Simulation summary

CaMnCl5 (C2/c) by HISS => net moment 0.57 μB per atom
Fe9Al2Ga (C2/c) by HSE06 (remark: doubtful: the cells may be in different spin or electronic states, so their differences needn't come from the stated change) => net moment 2.01 μB per atom
BaTi2InO6 (Cm, #8) by r2SCAN => net moment 0.10 μB per atom
SrBiFeNbO6 (R3, #146), -0.75% biaxial strain in the (0001) plane by PBEsol => net moment 0.40 μB per atom
Co3Pt5 (P4/mmm, #123) by SCAN+rVV10 => net moment 0.97 μB per atom
Mn2NiMoO6 (R3, #146) by LDA+U => net moment 0.95 μB per atom
face-centered cubic nickel, -1.5% uniaxial strain along [111] by OFR2 => net moment 0.66 μB per atom [lab value: unstrained Ni (fcc, Fm-3m): saturation moment per atom 0.61 μB (0 K)]
Fe3Sn (P6_3/mmc, #194), +1% biaxial strain in the (10-10) plane by r2SCAN => net moment 2.00 μB per atom [lab value: Fe3Sn (P63/mmc): net moment 1.7 μB/atom (at 2 K, by SQUID magnetometry, on a single crystal)]